Computed values

Pb3S2Se [Immm]; rSCAN; formation energy per atom: -0.68 eV/atom
hexagonal Hf₂ScB₆ [P6/mmm]; HSE06 (remark: doubtful: it includes the strain energy of another functional's geometry); formation energy per atom: -1.07 eV/atom
orthorhombic ordered Mg₀.₇₅Cd₀.₂₅O [Imm2]; RS-DDH; calculated band gap: 4.27 eV
monoclinic In₂Sc₂LaN₅ [C2/m]; r2SCAN; elastic-constant Debye temperature TD: 482.9 K
monoclinic MoZrS₄ [Pm], +3% biaxial strain in the (001) plane; TASK; average DOS within approximately ±0.2 eV of the Fermi level: 0.522 states/eV per atom
Ga2Al2N3P [Cmm2]; HSE06; calculated band gap: 0.90 eV
monoclinic lanthanum niobate [P2/c]; r2SCAN; average volume per atom: 13.8 Å3/atom; vs lab value: LaNbO4 (C2/c): volume = 13.95 Å³/atom (diffraction)
Ti3WAl4 [C2/m]; PET-OMAD-S (machine-learned potential); lowest q = 0 optical phonon frequency ν_opt (minus sign if imaginary): 105.1 1/cm
tetragonal Ga₂ZnGeN₄ [I-42m], +3% biaxial strain in the (001) plane; PBEsol (remark: without LO-TO splitting); top zone-centre optical mode: 686 1/cm
cubic tantalum [Im-3m], +2.25% shear strain between [110] and [001]; r2SCAN; average DOS within approximately ±0.2 eV of the Fermi level: 1.286 states/eV per atom; Fermi velocity averaged over the Fermi surface: 6.090 10⁵ m/s; directionally averaged bare plasma frequency: 8.861 eV; orientationally averaged ρλ figure of merit: 4.324 10⁻¹⁶ Ω m²; strain energy: 1.851 meV/atom; σ_shear: 1.670 GPa; vs lab value: unstrained Ta (Im-3m): plasma energy = 7.2 eV (295 K, Drude fit)
tetragonal SnAuCu [I4mm]; optB88-vdW; average volume per atom: 19.1 Å3/atom
AlB2-type HfB2 [P6/mmm], -1% uniaxial strain along [1-100]; r2SCAN; average DOS within approximately ±0.2 eV of the Fermi level: 0.089 states/eV per atom; strain energy: 1.845 meV/atom; uniaxial stress (+ tensile, − compressive): -6.067 GPa
monoclinic ScGaRb₂O₄ [P2/m]; r2SCAN; average volume per atom: 13.9 Å3/atom
CsRb2As [Fm-3m]; HSE06; formation energy per atom: -0.27 eV/atom
Cd2Zn4S5Se [R3m]; vdW-DF3-opt1; average volume per atom: 21.7 Å3/atom
Cs2LiAg3F6 [C2]; MS0 (remark: doubtful); directional harmonic mean hole mass ⟨1/mh*⟩⁻¹: 3.392 m_e
orthorhombic barium metaniobate [Pbam]; N12; CBM effective mass: 0.90 m_e
Mg2Zr2Hg [I4/mmm]; r2SCAN; average volume per atom: 21.9 Å3/atom
trigonal Al₂In₄AsP₅ [P3m1]; PET-MAD-S 1.6 (machine-learned potential); formation energy per atom: -0.46 eV/atom
hexagonal silicon phosphide [P6₃/mmc]; r2SCAN+D3(BJ); average volume per atom: 15.0 Å3/atom; vs lab value: SiP (Cmc21): volume = 20.64 Å³/atom (293 K, diffraction)
trigonal GaMnInF₆ [P312], +3% biaxial strain in the (0001) plane; PBEsol; largest local spin magnetic moment μ_spin: 4.384 μ_B; strain energy: 8.334 meV/atom; mean biaxial stress (tension positive): 2.754 GPa
tetragonal GaB₄P₄Sb [I-4]; PET-OMat-S (machine-learned potential); lowest q = 0 optical phonon frequency ν_opt (minus sign if imaginary): 161.6 1/cm; directionally averaged lattice thermal conductivity κL at 300 K: 73.19 W/m-K; κ_lat ⊥ c at 300 K: 70.76 W/m-K; lattice contribution to the c-axis thermal conductivity at 300 K: 78.04 W/m-K; average κL at 300 K (isotopically pure): 77.21 W/m-K
tetragonal AlInCdTe₄ [I-4], on the lattice of ZnInAlTe4; DD-RSH-CAM; calculated band gap: 2.06 eV
alpha-VIr [Cmmm]; HSE06; average DOS within approximately ±0.2 eV of the Fermi level: 0.149 states/eV per atom